Calculated properties

At the PBEsol level, AlB2-type NbB2 [P6/mmm] shows a lattice constant a of 3.096 Å and a lattice constant c of 3.288 Å. In the lab, it shows a = 3.11, c = 3.268 Å (powder, 300 K, X-ray diffraction).
According to PBE0-D3(BJ)//ωB97X-D3(BJ), gaseous TiBr2 (name: titanium dibromide) (remark: the singlet is spin-contaminated, so the true gap is probably about twice this) has an electronic energy of the singlet relative to the triplet of 0.42 eV.
At the HSE06 on r2SCAN geometries level, a Zn atom (bonded to 4 O; 3.96 Å from the defect) at an O vacancy holding one H (charge +1; as H on metal; the missing O was bonded to 1 In, 1 Ga and 1 Zn; nearest metals Ga at 2.0 Å, Zn at 2.0 Å, In at 2.5 Å, Zn at 3.2 Å and In at 3.4 Å) in glassy InGaZnO4 (remark: such values missed their lab check; a learned potential made the glass; the sign means little, as η is near 1) shows a quadrupole coupling C_Q of ⁶⁷Zn of -21.4 MHz.
At the HSE06 on r2SCAN+rVV10 geometries level, NaCl-type GaN with 16.7% Ca and 16.7% Zr substitution on the cation sublattice (stress-free, one quasi-random Ga32Ca8Zr8N48 cell) (remark: not checked against measurements) shows a highest filled level relative to the wurtzite phase's (aligned at the anions) of -0.28 eV and a lowest empty level relative to the wurtzite phase's (aligned at the anions) of -0.01 eV.
At the r2SCAN+rVV10 level, butyl(dimethylamino)dimethylsilane adsorbed on amorphous SiO2 with 4.1×10¹⁴ OH/cm² (1.45 nm² cell) (remark: one patch of a glass that a learned potential made; the slab has a lower form) shows a shortest distance from the molecule's N to the surface's H of 1.46 Å, an elongation of the molecule's most stretched Si-N bond on adsorption of 4 % and a net Bader charge of the adsorbed molecule of 0.16 e.
According to r2SCAN, oxygen in an interstitial position in LuSi [No. 63] has a relaxation volume (192-site supercell) of 7.3 Å³, a distance from the defect atom to the nearest Lu atom of 2.20 Å and a Bader charge of the O defect atom of -1.40 e.
At the B2GP-PLYP-D3(BJ)//ωB97X-D3(BJ) level, gaseous Ti(NEtMe)4 (name: tetrakis(ethylmethylamido)titanium) (remark: not checked against measurements) shows a vertical ionization energy of 7.21 eV, an adiabatic ionization energy of 6.59 eV, an adiabatic electron affinity of 0.14 eV and an anion vertical detachment energy of 0.63 eV.
According to ωB97M-V/SMD//B3LYP-D4, the fourth transition state in the aqueous cleavage of the Si-N bond of Si(SiH3)(NH2)2-NHSiH3 (a cluster model of silicon-rich nitride) by water (3 further explicit waters, in pure water, associative path; at this point: Si-N breaks) has a Si-N Wiberg bond order (bond to the leaving group) of 0.16, an intrinsic atomic orbital charge on the central Si of 1.39 e and an intrinsic atomic orbital charge on the leaving N of -0.99 e.
At the optB88-vdW//r2SCAN+rVV10 level, the reaction HfCpCl3 → Hf(C5H5)Cl2* + Cl* (HfCpCl3 = trichloro(cyclopentadienyl)hafnium) at a full inhibitor layer of bis(dimethylamino)dimethylsilane (bound by SiMe2(NMe2)2 → SiC4H12N* + C2H6N*; 1.3 per nm²) on bare W(110) (1.48 nm² cell) (remark: not checked against measurements) shows a transition-state energy (relative to the separated reactants) of 0.70 eV, an activation barrier (from the adsorbed state) of 1.37 eV and a reaction energy (from the separated reactants to the adsorbed products) of 0.52 eV.
According to r2SCAN+rVV10, wurtzite-type AlN with calcium substituted on 16.7% and silicon on 16.7% of the cation sites ((0001) film at -1% biaxial strain, one quasi-random Al32Ca8Si8N48 cell) has an effective coordination number of Al of 3.8, a mean bond length of Al of 1.885 Å, an effective coordination number of Ca of 4.0, a mean bond length of Ca of 2.244 Å, an effective coordination number of Si of 3.8 and a mean bond length of Si of 1.766 Å.
At the harmonic transition-state theory on r2SCAN+rVV10//rev-vdW-DF2 level, the reaction MoCp2* + H* → Mo(Cp)* + CpH* on Mo(111) (remark: the same calculation in rev-vdW-DF2 missed its lab check on barriers; the saddle is only one stage's, and another may be higher; DFT didn't follow the whole path) shows a log10 of the forward rate constant in s⁻¹ (200 °C, per site at unit coverages) of -3.3, a log10 of the forward rate constant in s⁻¹ (300 °C, per site at unit coverages) of -0.4, a log10 of the forward rate constant in s⁻¹ (400 °C, per site at unit coverages) of 1.5 and a log10 of the backward rate constant in s⁻¹ (300 °C, per site at unit coverages) of 1.3.
At the rev-vdW-DF2 level, an in-plane V_S–V_S divacancy in free-standing monolayer 1T-PtS2 (remark: an unsure charge correction; such values missed their lab check) shows a transition level above valence band (+2/+1) of -0.65 eV, a transition level below conduction band (+2/+1) of 2.41 eV and a transition level relative to the vacuum level (+2/+1) of -7.21 eV.
According to PBEsol, wurtzite Al0.75Sc0.25N with Zn on 4.17% of the cation sites and Hf on 4.17% of the cation sites (stress-free, one quasi-random Al32Sc12Hf2Zn2N48 cell) (remark: the same calculation in r2SCAN+rVV10 missed its lab check) has an electromechanical coupling kt² of 19.8 %.
At the optB88-vdW//r2SCAN+rVV10 level, the reaction HfCl4 → HfCl3* + Cl* at a full inhibitor layer of 1-hexyne (bound by BuCCH → C6H9* + ½ H2; 6.3 per nm²), less one molecule per cell, on pristine Ru(0001) (1.57 nm² cell) (remark: not checked against measurements; from a constrained structure, not a true saddle; the top may be a constrained point on the way into the layer) shows a transition-state energy (relative to the separated reactants) of 0.86 eV, an activation barrier (from the adsorbed state) of 1.35 eV and a shift of the transition-state energy by the inhibitor (inhibited less uninhibited surface, each at its best site) of 3.10 eV.
At the HISS + transition-state theory with r2SCAN prefactors level, interstitial hydrogen in amorphous indium gallium zinc oxide (In:Ga:Zn = 2:1:3) (162-atom sample no. 2) (remark: a learned potential made the glass; the activation energy is too high, to judge by measurements) shows an activation energy of the defect's diffusivity (charge +1, 100 to 400 °C) of 1.14 eV and a log10 of the diffusivity's Arrhenius prefactor in cm²/s (charge +1, 100 to 400 °C) of -1.0.
According to r2SCAN, interstitial H (charge 0; as H on metal; nearest metals Zn at 1.8 Å, Zn at 1.9 Å, Zn at 2.4 Å, In at 2.6 Å and In at 2.9 Å) in non-crystalline In-Zn oxide of metal composition In:Zn = 2:1 (remark: not checked against measurements; a learned potential made the glass; the structure isn't a minimum in HSE06; this form is never the stable one in HSE06) has a standard deviation of the whole ESR pattern from In, Ga and H hyperfine splittings of 16.9 mT, a standard deviation of the whole ESR pattern from In, Ga and H hyperfine splittings (without the nucleus that adds most) of 8.4 mT and a participation ratio of the spin (as a share of a cell of about 170 atoms) of 0.042.
According to transition-state theory on r2SCAN+rVV10, the reaction MoOCl4 → MoOCl3* + Cl* at a full inhibitor layer of aniline (bound by aniline → C6H6N* + ½ H2; 4.5 per nm²), less one molecule per cell, on clean TiN (100) facet (1.78 nm² cell, gas at 10 Pa) (remark: not checked against measurements; with estimated vibrations) has a Arrhenius activation energy of the reaction from the adsorbed state (400 °C) of 0.62 eV, a log10 of the prefactor of the reaction from the adsorbed state in s⁻¹ (400 °C) of 13.2, a log10 of the rate constant of the reaction from the adsorbed state in s⁻¹ (400 °C) of 8.6, a log10 of the reverse rate constant in s⁻¹ (400 °C) of 12.1 and a log10 of the forward rate per site in s⁻¹, ignoring the reverse reaction (400 °C) of 4.1.
At the RPBE//rev-vdW-DF2 level, the bond scission of adsorbed CH3C(CH)OH that gives CH2C(CH)OH* and H* on copper (111) (remark: not checked against measurements) shows a reaction energy (each species adsorbed separately) of 1.00 eV.
At the PBEsol level, diffusion of interstitial lithium in wurtzite GaN (path: the lowest for long-range travel along one line, charge +1) (remark: not checked against measurements) shows a migration barrier of 1.12 eV, a migration volume (positive if pressure raises the barrier) of 1.6 Å³, a slope of the migration barrier with tensile biaxial strain in the (001) plane of -88 meV/% and a slope of the migration barrier with tensile strain under uniaxial stress along [100] of -30 meV/%.
According to harmonic transition-state theory on rev-vdW-DF2, the reaction Al(C2H5)(Cp)* → Al(Cp)* + C2H5* on Al-terminated Al3Ta(110) (remark: this method missed its lab check on barriers; no saddle was found on the path) has a log10 of the forward rate constant in s⁻¹ (200 °C) of 10.4, a log10 of the forward rate constant in s⁻¹ (300 °C) of 10.9, a log10 of the forward rate constant in s⁻¹ (400 °C) of 11.2 and a log10 of the backward rate constant in s⁻¹ (300 °C, per site at unit coverages) of 11.7.
According to one-shot HSE06 on r2SCAN+rVV10 orbitals and geometries, a freestanding (110)-oriented monoclinic HfO2 (P21/c) thin film with a thickness of 8 cation layers (2×1 cell, bare) (remark: not checked against measurements; the k-mesh can miss a band edge) has an electron affinity (from the bulk band edge, mean of both faces) of 1.18 eV.
According to rev-vdW-DF2, Si adatom on Rh(111) already carrying 7.9 CO species/nm² (1.01 nm² cell) (remark: this method missed its lab check on clean surfaces) has a formation energy (against SiH4(g) and H2(g)) of -0.91 eV and a change in adsorption energy from the clean surface (positive if weaker) of 0.58 eV.
At the RPBE on r2SCAN+rVV10 geometries level, single K atom on free-standing monolayer 1H-WSe2 with one Se of the top layer substituted by O (remark: not checked against measurements) shows a barrier to pass through the sheet from where it lands (from above) of 8.24 eV and a barrier to pass through the sheet from where it lands (from below) of 7.75 eV.
At the LAK level, V2Al5Ge5 [No. 63] (r2SCAN structure, axes a < c < b) shows a ballistic conductance per area (across the (001) plane) of 0.277 ×10¹⁵ S/m², a ballistic conductance per area (across the (100) plane) of 0.203 ×10¹⁵ S/m², a ballistic conductance per area (across the (010) plane) of 0.253 ×10¹⁵ S/m², a ballistic conductance per area (across the (110) plane) of 0.219 ×10¹⁵ S/m², a ballistic conductance per area (across the (101) plane) of 0.226 ×10¹⁵ S/m² and a ballistic conductance per area (across the (011) plane) of 0.274 ×10¹⁵ S/m².